Computed values

crystal	symmetry	experiment	theory	r2SCAN gap with the coupling [eV]
rhombohedral C<sub>6</sub>H<sub>18</sub>B<sub>3</sub>Cl<sub>6</sub>N<sub>3</sub>Si<sub>3</sub>	R3c	-	r2SCAN + SOC	5.89
tetragonal Bi<sub>2</sub>ClO<sub>4</sub>Y	P4/mmm	band gap = 2.5 eV (powder, diffuse reflectance)	r2SCAN + SOC	1.68
rhombohedral CaO<sub>6</sub>Rh<sub>2</sub>Te	R3	-	r2SCAN + SOC	0.81
Cs10O3Br4	I4/mmm	-	r2SCAN + SOC	1.00